Calculated properties

Compound; Space group; System; Method; Remark; Result; experiment
LiSiNO; R3m; -; DFT-r2SCAN; doubtful; m_h* (harmonic average over directions) 1.843 m0; -
In₃Al₂As₃Sb₂; R3m; +3% biaxial strain in (101̄0), no Poisson relaxation; DFT (LDA); -; calculated band gap 0.00 eV; -
NbPt; P4/nmm; -; DFT-HSE06; -; "stiffness matrix element C13 179.8 GPa; stiffness matrix element C33 380.0 GPa; stiffness matrix element C44 88.92 GPa; ν_VRH 0.386; speed of sound (longitudinal, polycrystalline) 4.585 km s⁻¹; speed of sound (shear waves, polycrystal) 1.975 km s⁻¹"; -
In₂N; P6₃mc; in the Sc₂N lattice; r2SCAN+SOC; -; electronic DOS in a window of about ±0.2 eV centered on the Fermi energy 0.211 states/eV per atom; -
YPdAg4; F-43m; -; DFT-HSE06; -; softest optical mode frequency at q = 0 (negative if unstable) 40.72 1/cm; -
ScAl₂CNO; R3̄m; -; SevenNet-l3i5+D3(BJ) (machine-learned potential); -; "Hill-averaged shear modulus G_H 113.3 GPa; E_VRH 280.7 GPa; stiffness matrix element C11 331.4 GPa; stiffness matrix element C12 110.4 GPa; stiffness matrix element C13 102.0 GPa; stiffness matrix element C33 324.5 GPa"; -
MgSc2SnO6; R3; -; AM05; doubtful; m_h* (harmonic average over directions) 4.067 m0; -
rhombohedral ZnIn2S4; R3m; +1.5% biaxial strain in the (0001) plane, other dimensions held; HSE06+D3; -; "average nearest-neighbour interatomic distance 2.446 angstrom; distance from zinc to the closest atom in its first coordination shell 2.319 angstrom; first-shell Zn bond distance (max.) 2.649 angstrom"; -
BaWF₆; Fm3̄m; uniaxial strain ε = +2% along [001]; DFT-PBEsol; doubtful: the average over energy may be far from the value at the Fermi level itself, and can even change the other way; electronic DOS in a window of about ±0.2 eV centered on the Fermi energy 1.930 states/eV per atom; -
Li₂Al₂S₃Se; C2; -; DFT-PBEsol; -; "m_h* (harmonic average over directions) 0.695 m0; Hill-averaged shear modulus G_H 20.18 GPa; E_VRH 52.73 GPa; highest Gamma-point phonon wavenumber of the calculated cell 430.2 1/cm; ν_VRH 0.306; speed of sound (longitudinal, polycrystalline) 5.398 km s⁻¹"; -
BaCrF6; R-3; -; SevenNet-0 (machine-learned potential); -; volume 19.9 A^3/atom; BaCrF6 (R-3m): volume = 13.83 Å³/atom (diffraction)
InGa₆P₇; R3m; at 2 GPa; DFT-r2SCAN; -; calculated lowest direct bandgap 1.584 eV; -
YRh; P2₁/m; -; DFT-PBEsol; -; "electronic DOS in a window of about ±0.4 eV centered on the Fermi energy 0.464 states/eV per atom; highest Gamma-point phonon wavenumber of the calculated cell 182.3 1/cm"; -
BaMgO₂; P4/nmm; -; EV93; doubtful; m_h* (harmonic average over directions) 1.565 m0; -
Y₂N; I4₁/amd; -; rev-vdW-DF2; -; electronic DOS in a window of about ±0.2 eV centered on the Fermi energy 0.969 states/eV per atom; -
Y₂Si₂O₇; C2/m; in the Sc₂Si₂O₇ lattice; DFT-r2SCAN; -; "average nearest-neighbour interatomic distance 1.689 angstrom; mean distance between the yttrium site and the 6 closest atoms 2.171 angstrom"; -
Mg₅Zn; R32; -; LAK; -; electronic DOS in a window of about ±0.2 eV centered on the Fermi energy 0.291 states/eV per atom; -
YHfCu₂; P4/mmm; -; DFT-PBEsol; -; "electronic DOS in a window of about ±0.2 eV centered on the Fermi energy 1.170 states/eV per atom; average Fermi velocity 2.476 10⁵ m/s; Hill-averaged shear modulus G_H 38.84 GPa; E_VRH 103.2 GPa; stiffness matrix element C11 133.9 GPa; stiffness matrix element C12 86.30 GPa"; -
Ni₂GaAl; P4/mmm; -; MS-PBEl; -; formation enthalpy -0.56 eV per atom; -
Cs₂Li₃H₅; C2/m; -; DFT-PBEsol; -; formation enthalpy -0.29 eV per atom; -
TaB₂; P6₃/mmc; -; DFT-PBEsol; without LO-TO splitting; top zone-centre optical mode 893 1/cm; -
4H-SiC; -; +1.5% biaxial strain parallel to (101̄0); DFT-PBEsol; -; volume 10.6 A^3/atom; unstrained SiC (27-layer polytype, R3m): volume = 10.34 Å³/atom (diffraction)
LiCd₂InSe₄; I4̄2m; -; DFT-r2SCAN; -; conduction-band effective mass 0.17 m0; -
Rb₂AcYS₄; P2/m; -; DFT-PBEsol; without LO-TO splitting; top zone-centre optical mode 261 1/cm; -
B2NP; P-4m2; -; DFT-PBEsol; -; "stiffness matrix element C33 505.0 GPa; stiffness matrix element C44 249.3 GPa; ν_VRH 0.146; hardness (Vickers, empirical estimate) 32.46 GPa; speed of sound (longitudinal, polycrystalline) 12.71 km s⁻¹; speed of sound (shear waves, polycrystal) 8.181 km s⁻¹"; -
InGaZnO₄; R3m; +1.5% strain along [11̄00], no Poisson relaxation; DFT-r2SCAN; without LO-TO splitting; top zone-centre optical mode 637 1/cm; -
V₂Ni₂PtPd; Pmm2; -1.5% biaxial strain parallel to (100); DFT-PBEsol; -; volume 12.4 A^3/atom; -
Ge₂Sn₄SiC; Amm2; +1.6% strain along [100], no Poisson relaxation; DFT-HSE06; -; calculated band gap 0.00 eV; -
AgInTe₂; I4̄2d; at 1 GPa; rMS-RPBEl; -; volume 33.5 A^3/atom; AgInTe2 (I-42d) at ambient pressure: volume = 33.02 Å³/atom (diffraction)
Ta₁₀MoW; C2/m; -1.5% biaxial strain parallel to (001); r2SCAN+D3(BJ)-ATM; -; electronic DOS in a window of about ±0.4 eV centered on the Fermi energy 1.055 states/eV per atom; -
Ga₃AlP₃Sb; Amm2; -; DFT-PBEsol; without LO-TO splitting; top zone-centre optical mode 392 1/cm; -
Zr4Nb4SnGe3; Amm2; -; rVV10; doubtful: it includes the strain energy of another functional's geometry; formation enthalpy -0.50 eV per atom; -